DFT results

| compound | symmetry | expt. | method | bulk modulus [GPa] |
|---|---|---|---|---|
| tetragonal Li₂CuSbSe₄ | I-42m, #121 | - | DFT-PBEsol | 38 |
| tetragonal KAl₅O₂N₄ | I-4m2, #119 | - | r2SCAN+rVV10 | 147 |
| triclinic Cs₈Pb₇HgBr₂₄ | P-1, #2 | - | r2SCAN+rVV10 | 21 |
| ZnScAlO4 | P2/m | - | DFT (r2SCAN) | 188 |
| cubic ScZr₃N₄ | Pm-3m, #221 | - | DFT (r2SCAN) | 253 |
| hexagonal W₂Pt₂C | P6₃/mmc, #194 | - | DFT (r2SCAN) | 300 |
| triclinic Zr₁₃N₁₅ | P-1, #2 | - | DFT (r2SCAN) | 231 |
| tetragonal Hg₆GeS₈ | P-42m, #111 | - | r2SCAN+rVV10 | 49 |
| orthorhombic OsZnSi | Fdd2, #43 | - | DFT (r2SCAN) | 228 |
| rhombohedral Sc₂₉S₃₅ | R-3, #148 | - | r2SCAN+rVV10 | 70 |
| rhombohedral Li₂Ca₂MgSn₂Te₆ | R3m, #160 | - | DFT (r2SCAN) | 33 |
| orthorhombic Be₂SiC₂ | Pmm2, #25 | - | DFT (r2SCAN) | 214 |
| cubic Y₂Tc₂O₇ | Fd-3m, #227 | - | DFT (r2SCAN) | 202 |
| tetragonal PrZnAsO | P4/nmm, #129 | - | DFT (r2SCAN) | 77 |
| trigonal Ti₂WC₃ | P-3m1, #164 | - | DFT (r2SCAN) | 303 |
| monoclinic RbPt₂IrSe₆ | C2/m, #12 | - | r2SCAN+rVV10 | 30 |
| cubic Zr₁₅WN₁₆ | Im-3m, #229 | - | DFT (r2SCAN) | 270 |
| cubic Ag₂Ta₂O₇ | Fd-3m, #227 | - | DFT (r2SCAN) | 155 |
| tetragonal Sc₂₀O₁₉ | I4/m, #87 | - | r2SCAN+rVV10 | 185 |
| monoclinic TaWB₂ | C2/m, #12 | Ta0.5W0.5B (alloy, Cmcm): bulk modulus = 337 GPa (radial X-ray diffraction in a diamond-anvil cell) | DFT (r2SCAN) | 329 |
| Li2IrO3 | P21/m | Li2IrO3 (C2/m): bulk modulus = 106 GPa (single crystal, synchrotron single-crystal XRD to 3.8 GPa) | DFT (r2SCAN) | 134 |
| tetragonal Li₃Mg₂Be₂Al₃S₁₀ | I-42d, #122 | - | DFT (r2SCAN) | 61 |
| BeSiAs2 | Pmc21 | - | DFT (r2SCAN) | 84 |
| monoclinic Cu₂HgSnSe₂S₂ | C2, #5 | - | DFT (r2SCAN) | 65 |
| tetragonal Ba₅BeB₂N₆ | P4/mmm, #123 | - | r2SCAN+rVV10 | 71 |
| Na₃Fe₃Te₂O₁₂ garnet | - | - | r2SCAN+U | 100 |
| tetragonal Nb₃O₄N₂ | P4₂/n, #86 | - | DFT (r2SCAN) | 201 |
| monoclinic Cs₆RhPd₂₃Te₁₂ | Cm, #8 | - | DFT (r2SCAN) | 39 |
| orthorhombic PbSi₂O₅ | Pnma, #62 | - | DFT (r2SCAN) | 37 |
| rhombohedral Ca₄Al₂As₂Se₃ | R-3m, #166 | - | DFT (r2SCAN) | 57 |
| ε-iron monosilicide | P2₁3, #198 | bulk modulus = 168 GPa (B20 cubic, 300 K, high-pressure powder XRD) | DFT (r2SCAN) | 197 |
| hexagonal PdAl₂O₄H | P6₃/mmc, #194 | - | DFT (r2SCAN) | 209 |